Computed values

At the HSE06 hybrid DFT level, Zn2Cs2AsP (#187) shows a computed band gap of 1.01 eV.

At the HISS level, YSO (#1) shows a mean electron effective mass of 0.94 m_e.

Measurements on Kr (solid, Fm-3m) at ambient pressure find an electron mass of 0.5 m_e (from Wannier series of methyl iodide impurity, impurity absorption spectra). According to optB86b-vdW, Kr (#229) (P = 2 GPa) has a mean electron effective mass of 0.40 m_e.

According to GGA-PBEsol, Hf2SrBaO6 (#123) (remark: doubtful) has a hole mass (harmonic mean over directions) of 1.214 m_e.

In experiments on Sc2O3 (Ia-3) at ambient pressure, the band gap is 6.3 eV. At the HSE06 hybrid DFT level, monoclinic Sc2O3 (P = 6 GPa) shows a computed smallest direct gap of 5.626 eV.

At the WC level, BiAgLaF (#129) shows a computed band gap of 0.00 eV.

At the PET-OMat-S+D3(BJ) (machine-learned potential) level, Bi3SbSeTe5 (#160) shows a lowest optical phonon at the zone centre (negative if imaginary) of 18.37 cm⁻¹.

At the WC level, RhAgGeS4 (#74) shows a computed band gap of 0.71 eV.

At the vdW-DF-cx level, Ni3Co2 (#139) (at the lattice parameters of Rh2Ni3) shows a density of states within about 0.2 eV of the Fermi level of 1.375 states/eV per atom, a spin polarisation near the Fermi level of -77.46 % and a largest spin moment on one atom of 1.744 μB.

According to GW (G₀W₀@HSE06), LiGaSnSe4 (I-4) has a computed smallest direct gap of 3.071 eV.

According to PET-MAD-S 1.6 (machine-learned potential), HfSi4C4Sn (Cm) has a volume of 13.7 Å³/atom.

According to GGA-PBEsol, SrCu2O2 (I41/amd) (+1% biaxial strain in the (001) plane) has a volume of 14.5 Å³/atom.